{"compound": "CaFeSi", "space_group": "Pm", "system": "no spin", "method": "DFT (r2SCAN)", "volume per atom [Å3/atom]": 19}
{"compound": "V2Mn4Al3", "space_group": "I4/mmm", "method": "DFT (r2SCAN)", "volume per atom [Å3/atom]": 14}
{"compound": "CdGaSbTe", "space_group": "Pmn21", "method": "DFT (r2SCAN)", "volume per atom [Å3/atom]": 32}
{"compound": "orthorhombic LiGaS2", "method": "DFT (r2SCAN)", "volume per atom [Å3/atom]": 20, "experiment": "volume 19.90 Å³/atom (diffraction)"}
{"compound": "Mo9Ni7P6", "space_group": "P-1", "method": "DFT (r2SCAN)", "volume per atom [Å3/atom]": 13}
{"compound": "Ba3Sm2WO9", "space_group": "Immm", "method": "DFT (r2SCAN)", "volume per atom [Å3/atom]": 16}
{"compound": "HeY2O3", "space_group": "Ia-3", "system": "no spin", "method": "DFT (r2SCAN)", "volume per atom [Å3/atom]": 13}
{"compound": "Cr2SiO4", "space_group": "Fddd", "method": "r2SCANh", "volume per atom [Å3/atom]": 11, "experiment": "volume 10.89 Å³/atom (diffraction)"}
{"compound": "Ag2HgGeSe4", "space_group": "I-42m", "method": "DFT (r2SCAN)", "volume per atom [Å3/atom]": 27}
{"compound": "CoS", "space_group": "F-43m", "method": "DFT (r2SCAN)", "volume per atom [Å3/atom]": 18, "experiment": "CoS (P63/mmc): volume 12.66 Å³/atom (diffraction)"}
{"compound": "ZnBe3Te4", "space_group": "I-42m", "method": "DFT (r2SCAN)", "volume per atom [Å3/atom]": 24}
{"compound": "Zr5Sn4", "space_group": "P63/mcm", "method": "r2SCAN+rVV10", "volume per atom [Å3/atom]": 22}